Simulation summary

HSE06@PBE gives WSSe (P-6m2) (P-6m2 order with 7% unlike pairs) a calculated band gap E_g of 0.68 eV. Measurements on WSSe (P3m1) find an optical gap of 1.89 eV (film, 1 layer, 4 K, reflectance contrast and photoluminescence).

r2SCAN+D3(BJ) gives rhombohedral Cl3Si (No. 148) (-0.8% (0001) biaxial strain) a calculated band gap E_g of 5.50 eV.

r2SCAN+D3(BJ) gives TaNbS4 (P-3m1) (-2% biaxial strain in the (0001) plane) a calculated band gap E_g of 0.00 eV.

DFT-HSE06 predicts that BaSrMg4O6 (C2/m) has a calculated band gap E_g of 3.68 eV.

vdW-DF-C09 gives MnGeO2 (Cmc21) a calculated band gap E_g of 0.64 eV.

SCAN gives tetragonal At2Cl2Cs2Sn (No. 139) a calculated band gap E_g of 1.72 eV.

DFT-PBEsol gives monoclinic LiO6RuY2 (No. 12) (at 10 gigapascals) a calculated band gap E_g of 0.00 eV.

r2SCAN-L predicts that BaFeRhO6 (P312) (remark: doubtful) has a calculated band gap E_g of 0.20 eV.

DFT-PBEsol predicts that orthorhombic Pb4SSe4Sr (No. 71) (-1% (100) biaxial strain) has a calculated band gap E_g of 0.72 eV.

DFT-r2SCAN predicts that tetragonal AlPt2Ti (No. 123) (-1% (001) biaxial strain) has a calculated band gap E_g of 0.00 eV.

M08-HX predicts that orthorhombic Na2Se3Si (No. 36) has a calculated band gap E_g of 5.11 eV.

HSE06+D3(BJ) predicts that monoclinic NbPt2S4Te2 (No. 12) has a calculated band gap E_g of 0.00 eV.

WC predicts that rhombohedral GaMg2O6V (No. 146) (in the Mg2InVO6 lattice) has a calculated band gap E_g of 2.05 eV.

DFT-HSE06 predicts that trigonal Co2P2Zr (No. 164) has a calculated band gap E_g of 0.00 eV.

r2SCAN+SOC predicts that TiMn2Ga (Fm-3m) (on the lattice of TiRu2Ga) (remark: doubtful) has a calculated band gap E_g of 0.00 eV.

LDA (VWN) predicts that orthorhombic K2PdS2 (No. 55) has a calculated band gap E_g of 0.91 eV.

r2SCAN+D4 predicts that orthorhombic As3GaIn2 (No. 71) has a calculated band gap E_g of 0.00 eV.

DFT-HSE06 predicts that GeSi5 (P2/c) (+2% biaxial strain in the (001) plane) has a calculated band gap E_g of 0.76 eV.

B3PW91 gives monoclinic Pb2SSe3Zn2 (No. 8) a calculated band gap E_g of 0.80 eV.

DFT-PBEsol gives HfNb3O8 (R-3m) (-1% biaxial strain in the (0001) plane) a calculated band gap E_g of 0.00 eV.

mBEEF gives Mn2Pt3Al (P4mm) a calculated band gap E_g of 0.00 eV.

DFT-r2SCAN predicts that tetragonal CdGa2Te4 (No. 111) has a calculated band gap E_g of 0.96 eV.

DD-RSH-CAM gives cubic SeSr (No. 221) (in the BaSe lattice) a calculated band gap E_g of 2.50 eV. In experiments on unstrained SeSr (NaCl type, Fm-3m), the optical gap is 3.73 eV (300 K, absorption edge).

HSE06+D3 predicts that tetragonal Bi2OS2 (No. 129) (at 2 gigapascals) has a calculated band gap E_g of 1.23 eV. In experiments on Bi2OS2 (tetragonal layered, CeOBiS2 type, P4/nmm) at ambient pressure, the band gap is 0.99 eV (powder, diffuse reflectance).

DFT (LDA) gives hexagonal Al3ReSi2Zr3 (No. 189) (+3% strain along [0001], no Poisson relaxation) a calculated band gap E_g of 0.00 eV.

DFT-HSE06 gives tetragonal CaIn2Te4 (No. 97) (-1.5% (001) biaxial strain) a calculated band gap E_g of 1.44 eV.

DFT-HSE06 predicts that hexagonal BiF3 (No. 194) (at 2.5 gigapascals) has a calculated band gap E_g of 6.86 eV.

DFT-r2SCAN gives VRu2WN4 (P3m1) a calculated band gap E_g of 0.00 eV.

DFT-HSE06 predicts that monoclinic MnSe3V (No. 11) (+1.5% (001) biaxial strain) has a calculated band gap E_g of 0.00 eV.

DFT-r2SCAN gives rhombohedral S3SnZn (No. 148) a calculated band gap E_g of 1.68 eV.

revTPSS predicts that LiNbO3-type ZnTiO3 (R3c) (+2.4% uniaxial strain along [0001]) has a calculated band gap E_g of 3.07 eV. As measured, unstrained ZnTiO3 (R-3) has a band gap of 3.1 eV.

TASK predicts that monoclinic C10H8 (No. 14) has a calculated band gap E_g of 3.62 eV. Measurements on C10H8 (P21/c) find a band gap of 5.0 eV (lower end of the quoted range of measured gaps).